Computed values

Formula & Space group & Case & Theory & Remark & Result & measured \\
\hline
Ag$_2$NiSn & Pmm2 & (001) plane strained biaxially by +1.5% & SevenNet-l3i5 (machine-learned potential) & - & volume 17.3 A^3/atom & - \\
Ba2SbVO6 & Amm2 & - & GGA-PBE & - & lowest optical phonon frequency at Γ (imaginary shown as negative) -125.3 1/cm & - \\
Mo$_3$P (trimolybdenum phosphide) & I$\bar{4}$2m & - & r²SCAN & - & E$_{form}$ -0.35 eV per atom & - \\
ZrSi$_2$C$_2$Sn & P3m1 & - & GGA-PBEsol & - & crystal density 5.164 g/cm³; mean nearest-neighbour distance 2.045 angstrom; length of lattice vector a 3.214 angstrom; lattice parameter c 10.43 angstrom; average of the 3 shortest interatomic distances from the Zr site 2.776 angstrom & - \\
NaCl-type silver chloride & - & - & PET-MAD-S 1.6 (machine-learned potential) & - & volume 21.4 A^3/atom & volume 21.33 Å³/atom (diffraction) \\
HfO$_{6}$RuSn$_{2}$ & C2/m & - & MACE-MPA-0 (machine-learned potential) & - & volume 13.2 A^3/atom & - \\
HfZrO$_4$ (HZO) & Pmmn & (001) plane strained biaxially by +0.8% & GGA-PBE & - & d$_{max}$ from O to its first coordination shell 2.084 angstrom; (001) out-of-plane strain -0.315 % & - \\
TbRhSi$_3$ & I4mm & (001) plane strained biaxially by -0.75% & CHGNet 0.3.0 (machine-learned potential) & - & strain energy per atom 0.148 meV/atom; mean in-plane stress (negative in compression) -0.098 GPa & - \\
Sr2AgGaO4 & P4/mmm & - & HSE06@PBE & - & calculated minimum vertical band gap 3.259 eV & - \\
LiInTe2 & R3m & +1% biaxial strain in the (0001) plane & GGA-PBEsol & - & strain energy per atom 1.022 meV/atom; mean in-plane stress (negative in compression) 0.595 GPa & - \\
Fe2Co2PdNi & Cm & - & PET-OMat-S (machine-learned potential) & - & E$_{form}$ 0.01 eV per atom & - \\
RbAgAu$_6$S$_4$ & Cm & - & GGA-PBE & - & average of the 12 shortest interatomic distances from the Ag site 3.401 angstrom & - \\
CO$_2$ (carbon dioxide) & P6$_4$22 & - & GGA-PBEsol & - & volume 8.1 A^3/atom & CO2 (Pa-3): volume 14.82 Å³/atom (150 K, diffraction) \\
ZnBi2SnO6 & Cm & - & GGA-PBEsol & - & calculated minimum vertical band gap 2.735 eV & - \\
Co$_2$RuSi$_6$ & P$\bar{3}$m1 & - & SevenNet-0 (machine-learned potential) & without LO-TO splitting & top zone-centre optical mode 369 1/cm & - \\
Sr$_2$MnFeO$_6$ & Fm$\bar{3}$m & - & GGA-PBEsol & - & largest on-site spin moment 2.958 μB & - \\